Simulation summary

Within GGA-PBE, ilmenite-type BiNaO3 is found to have a formation energy per atom of -1.15 eV per atom.

monoclinic Ga2BaGe2O8 [P21/c] was studied in r²SCAN, where its formation energy per atom equals -2.21 eV per atom.

orthorhombic Ga2Ru [Fddd] was studied in rev-vdW-DF2, where its formation energy per atom equals -0.36 eV per atom. In experiments on it, the formation enthalpy is -123 kJ/mol (give or take 0.017, by direct synthesis calorimetry).

Within DFT-LDA, monoclinic Al4W [Cm] is found to have a formation energy per atom of -0.16 eV per atom.

Ba2YCu3O7 [Pmmm] was studied in revTPSS, where its formation energy per atom equals -1.86 eV per atom. Experiment gives it a formation enthalpy of -2660 kJ/mol (solution calorimetry).

Within AM05, B2 TiOs [Pm-3m] is found to have a formation energy per atom of -0.68 eV per atom.

Within HSEsol, C40 TaSi2 [P6422] is found to have a formation energy per atom of -0.59 eV per atom. Experiment gives it a formation enthalpy of -115.9 kJ/mol (298 K).

Within r2SCAN+U, monoclinic CuBa2TeO6 [C2/m] is found to have a formation energy per atom of -2.10 eV per atom.

monoclinic Rb2CO3 [P21/c] was studied in PET-MAD (a learned potential that was trained on r2SCAN), at its own relaxed structure and not DFT's, where its formation energy per atom equals -1.89 eV per atom. As measured, Rb2CO3 (P21/c) has a formation enthalpy of -1136 kJ/mol (298 K).

orthorhombic Bi2Sr2O5 [Pnma] was studied in r2SCAN, corrected for spin-orbit coupling, where its formation energy per atom equals -2.05 eV per atom.

cubic NbC was studied in r2SCANh, where its formation energy per atom equals -0.66 eV per atom. Experiment gives it a formation enthalpy of -138.9 kJ/mol, or -0.7198 eV/atom (298 K).

Sr2CuO2Br2 [I4/mmm] was studied in HSE06+D3, where its formation energy per atom equals -2.16 eV per atom.

Within HSE, Mn2Ta Laves phase is found to have a formation energy per atom of 0.16 eV per atom. Experimentally, it has a formation enthalpy of -43 kJ/mol (give or take 0.026, by direct synthesis calorimetry).

zinc-blende AlSb was studied in PBE0, where its formation energy per atom equals -0.31 eV per atom. Experiment gives it a formation enthalpy of -0.261 eV/atom (298 K).

wolframite InTaO4 [P2/c] was studied in B3LYP, where its formation energy per atom equals -2.58 eV per atom.

Within r2SCAN, corrected for spin-orbit coupling, ε-SnCu3 [Cmcm] is found to have a formation energy per atom of 0.03 eV per atom. Experiment gives SnCu3 (phase not stated) a formation enthalpy of -8 kcal/mol.

Within r2SCAN+D4, alabandite (MnS) is found to have a formation energy per atom of -1.13 eV per atom. As measured, it has a formation enthalpy of -205.2 kJ/mol.

monoclinic CuCdSe2O6 [P21/c] was studied in r2SCAN+U, where its formation energy per atom equals -1.05 eV per atom.

Within rVV10, calcite-type FeCO3 is found to have a formation energy per atom of -1.30 eV per atom. As measured, it has a formation enthalpy of -178.7 kcal/mol (siderite, 298 K).

Within HSE, half-Heusler CoZrSb is found to have a formation energy per atom of -0.68 eV per atom.

Within vdW-DF3-opt2, C15 Rh2Y is found to have a formation energy per atom of -0.75 eV per atom. Measurements on it find a formation enthalpy of -196.2 kJ/mol (powder, direct synthesis calorimetry at 1473 K).

alpha-Nb2C [Pnma] was studied in revTPSS, where its formation energy per atom equals -0.58 eV per atom. When Nb2C (phase not stated) is measured, the formation enthalpy is -185.8 kJ/mol (298 K).

rutile IrO2 was studied in r2SCAN0, where its formation energy per atom equals -0.93 eV per atom. Experiment gives it a formation enthalpy of -240.16 kJ/mol (298 K).

Pt2Al3 [P-3m1] (on the r2SCAN structure) was studied in RPA, where its formation energy per atom equals -1.04 eV per atom. Measurements on Pt2Al3 (P-3m1) find a formation enthalpy of -475 kJ/mol (quoted from the de Boer and Pretorius compilations).

Within DFT-LDA, trigonal Cd2EuP2 [P-3m1] is found to have a formation energy per atom of -0.66 eV per atom.

Within HSEsol, orthorhombic ZnAs [Pbca] is found to have a formation energy per atom of -0.21 eV per atom.

alpha-NaSbS2 was studied in r2SCAN+rVV10, corrected for spin-orbit coupling, where its formation energy per atom equals -0.81 eV per atom.

Within HSE06+D3, alpha-Fe2SiO4 (remark: D3 may have made this false) is found to have a formation energy per atom of -2.22 eV per atom. Experimentally, it has a formation enthalpy of -1479.9 kJ/mol (fayalite, 298 K).

Within r2SCAN+rVV10, orthorhombic Mo2C [Pbcn] is found to have a formation energy per atom of -0.15 eV per atom. Measurements on Mo2C (Pbcn) find a formation enthalpy of -52.3 kJ/mol, or -0.181 eV/atom (orthorhombic, 298 K).

BiAgCs2Cl6 double perovskite was studied in DFT-LDA, where its formation energy per atom equals -1.52 eV per atom.

rhombohedral Cr2S3O12 [R-3] was studied in DFT-LDA, where its formation energy per atom equals -1.80 eV per atom. In the lab, it shows a formation enthalpy of -2950 kJ/mol (hexagonal, 298 K).

Within PET-MAD (a learned potential that was trained on r2SCAN), at its own relaxed structure and not DFT's, LaPt [Cmcm] is found to have a formation energy per atom of -1.28 eV per atom. As measured, it has a formation enthalpy of -199 kJ/mol (298 K, high temperature calorimetry).